Calculated properties

crystal & symmetry & case & method & remark & calculated band gap [eV] & experiment \\
\hline
tetragonal Ba$_{2}$AlSbO$_{6}$ & P4/mmm & - & HSEsol & - & 1.82 & - \\
rhombohedral InBP$_{2}$ & R3m & +1.2% (0001) biaxial strain & PBEsol & - & 0.00 & - \\
monoclinic Sc$_{5}$AlN$_{6}$ & C2/m & - & r2SCAN & - & 0.56 & - \\
tetragonal BaPbSn$_{2}$O$_{6}$ & P4/mmm & - & PBEsol & - & 1.07 & - \\
TaVO5 & P2/m & on the lattice of TaNbO5 & MS2 & - & 0.22 & - \\
trigonal ordered In$_{0.5}$Ga$_{0.5}$N & P3m1 & - & LAK & - & 0.77 & In0.5Ga0.5N (alloy, wurtzite, P63mc): band gap 1.75 eV (film, 295 K, optical absorption) \\
Zr2Sn3Se10 & C2/m & +3% biaxial strain in the (100) plane & PBE+D3(BJ) & - & 0.00 & - \\
cubic KLaZrNbO$_{6}$ & F$\bar{4}$3m & - & LDA & - & 0.00 & - \\
rhombohedral In$_{4}$P$_{2}$NSb & R3m & +0.5% (0001) biaxial strain & PBEsol & - & 0.00 & - \\
rhombohedral Ga$_{2}$PBr & R3m & - & PBE0@PBE & - & 2.51 & - \\
orthorhombic In$_{5}$N$_{2}$P$_{3}$ & Imm2 & under uniaxial strain of -2.25% in the [100] direction & SCAN & - & 0.00 & - \\
HfNbCrN3 & P3m1 & +2% uniaxial strain along [0001] & PBE & - & 0.00 & - \\
cubic Mn$_{3}$Ga & Fm$\bar{3}$m & spin polarization neglected & MS2 & - & 0.00 & Mn3Ga (tetragonal DO22, I4/mmm): band gap 0 eV (a metal, no gap) \\
hexagonal NbCu & P$\bar{6}$m2 & - & PBEsol & - & 0.00 & - \\
trigonal GaAl$_{2}$P$_{3}$ & P3m1 & - & PBE & - & 1.61 & - \\
GeSb$_{2}$Se$_{4}$ & - & sheet & revPBE & doubtful: the gap is so narrow that the bands may be crossed or inverted & 0.05 & - \\
monoclinic ordered Cd$_{0.75}$Zn$_{0.25}$Te & Cm & - & HSE06@PBE & - & 1.39 & - \\
double perovskite Ba2CoO6W & - & - & LDA & - & 0.00 & band gap 2.46 eV (powder, diffuse reflectance) \\
LaBiAl2O6 & P-3m1 & - & PBE0@PBE & - & 3.98 & - \\
zinc-blende gallium antimonide & - & - & GW (G0W0 from PBE) & - & 0.99 & band gap 0.68 eV (sphalerite, 298 K) \\
hexagonal SrInBi & P6$_{3}$/mmc & cell parameters taken from SrAgBi & LAK & - & 0.00 & - \\
tetragonal CaZrO$_{3}$ (calcium zirconate) & P4mm & cell parameters taken from PbZrO$_{3}$ & HSE06@PBE & - & 5.11 & - \\
orthorhombic AgCu$_{2}$Sn & Pmn2$_{1}$ & - & PBEsol & - & 0.00 & - \\
trigonal ordered Cd$_{0.5}$Hg$_{0.5}$Te & P3m1 & under biaxial strain of +1.5% in the (0001) plane, other dimensions fixed & HSE06 & - & 0.27 & - \\
tetragonal PbSnO$_{2}$ & P4mm & +3.6% (001) biaxial strain & GW (G0W0 from LDA) & - & 1.80 & - \\
Cr3B4 & Immm & +2% biaxial strain in the (001) plane, other dimensions held & PBE & - & 0.00 & unstrained Cr3B4 (Immm): band gap 0 eV (metallic, no gap) \\
Ta3Nb5N8 & Imm2 & +1.2% uniaxial strain along [001] & PBE & - & 0.00 & - \\
cubic STO & Pm$\bar{3}$m & under uniaxial strain of +1.6% in the [111] direction & PBE+U & - & 2.02 & unstrained SrTiO3 (perovskite, Pm-3m): band gap 3.3 eV \\
hexagonal PdNiSi & P6$_{3}$/mmc & - & PBE & - & 0.00 & - \\
zinc-blende aluminum phosphide & F$\bar{4}$3m & +1.6% axial strain along [110] at fixed cross-section & LDA & - & 1.39 & unstrained AlP (F-43m): band gap 2.45 eV (300 K, indirect absorption edge) \\
monoclinic ordered MoS$_{1.5}$Se$_{0.5}$ & P2$_{1}$/m & +1.5% axial strain along [010] at fixed cross-section & PBE+D3(BJ) & - & 0.69 & MoS1.5Se0.5 (alloy, P63/mmc): optical gap 1.79 eV (1 layer, photoluminescence) \\
trigonal HfSiC$_{2}$ & P3m1 & - & r2SCAN & - & 1.40 & - \\